At the LDA level, Cd substituting for Cu (site 2 of 2) in Cu2ZnGeTe4 [I-4] (25% Cd) shows a theoretical maximum gap around the Fermi energy of 0.448 eV and a theoretical gap between the highest occupied and lowest unoccupied levels of 0.000 eV.
According to HSE06@PBE, a neutral Te vacancy (V_Te) in Cd4SSeTe2 [#25] (supercell size: 32 atoms) has a theoretical maximum gap around the Fermi energy of 1.670 eV and a theoretical gap between the highest occupied and lowest unoccupied levels of 1.670 eV.
According to r²SCAN, a neutral He interstitial in Cs2NaFeBr6 [I4/mmm] (30-atom cell) (remark: not the ground state; doubtful) has a theoretical maximum gap around the Fermi energy of 1.094 eV and a theoretical gap between the highest occupied and lowest unoccupied levels of 1.094 eV.
At the HSE level, Au2Rb4O [#12] shows a theoretical maximum gap around the Fermi energy of 1.467 eV and a theoretical gap between the highest occupied and lowest unoccupied levels of 1.467 eV.
According to AM05, Ag on the Hg site (Ag_Hg) in Hg2NaRbBr6 [#148] (1/8 substitution) has a theoretical maximum gap around the Fermi energy of 2.169 eV and a theoretical gap between the highest occupied and lowest unoccupied levels of 0.000 eV.
According to r2SCAN+rVV10, a neutral Ag-on-Rb antisite in Rb2AgCoCl6 [Fm-3m] (40-atom cell) has a theoretical maximum gap around the Fermi energy of 1.167 eV and a theoretical gap between the highest occupied and lowest unoccupied levels of 1.167 eV.
At the HSE level, a neutral N vacancy (V_N) (next to 2 Al and 2 Ga) in Al2GaN3 [#119] (supercell size: 54 atoms) shows a theoretical maximum gap around the Fermi energy of 3.176 eV and a theoretical gap between the highest occupied and lowest unoccupied levels of 0.000 eV. In experiments on Al2GaN3 (alloy, P63mc), the band gap is 4.87 eV (film, optical transmittance and reflectance).
According to HISS, VTiO4 [#2] (remark: doubtful) has a theoretical maximum gap around the Fermi energy of 3.956 eV.